When ordered Cs1.5Rb0.5O (space group R-3m, No. 166) is calculated with HSE06 hybrid DFT, the theoretical band gap is 1.67 eV.

We ran HSE06 hybrid DFT on Ba2NdTaO6 (space group C2/m) (remark: 4f levels left out) and found that its theoretical band gap is 5.16 eV.

When Na3AgO2 (space group Ibam, No. 72) is calculated with r2SCAN meta-GGA, the energy of formation is -1.16 eV per atom.

When Rb2V2OS2 (space group I4/mmm) is calculated with r2SCAN+rVV10, the theoretical least direct gap is 0.80 eV.

Experimentally, Mo2Si4O7(PO4)4 (P-1) has a volume of 13.73 Å³/atom (diffraction). We ran r2SCAN+U on Mo2Si4O7(PO4)4 (space group P-1) and found that its volume is 13.8 Å³ per atom.

We ran r2SCAN meta-GGA on sodium tetrafluoroferrate (NaFeF4) (space group P21/c, No. 14) and found that its energy of formation is -2.77 eV per atom.

We ran r2SCAN+D4 on SbCH3Cl2 (space group P21/m, No. 11) and found that its density is 2.78 g/cm³.

We ran r2SCAN meta-GGA on Sc3Pt2AuIn3 (space group P-62m) and found that its shear modulus is 49 GPa and its Young's modulus is 129 GPa.

When PbThF6 (space group P321, No. 150) is calculated with r2SCAN meta-GGA, the volume is 14.4 Å³ per atom.

When Sr4ZnTiOs2O12 (space group P-1) is calculated with r2SCAN meta-GGA, the largest atomic moment is 1.24 μB, the magnetisation is 0.00 T and the lead of parallel spins over the best other order is -81 meV per magnetic atom.

When RbRu2O5(OH) (space group Cm) is calculated with r2SCAN+rVV10, the density is 4.28 g/cm³, the energy above competing phases is 32 meV/atom and the cohesive energy is 4.60 eV/atom.

When MnTcO3 (space group R-3) (double counting: following, kelvin: 600) is calculated with PBEsol+DMFT at 600 K, the magnetic ions' share of the states at the poorer edge of that gap is 63 %.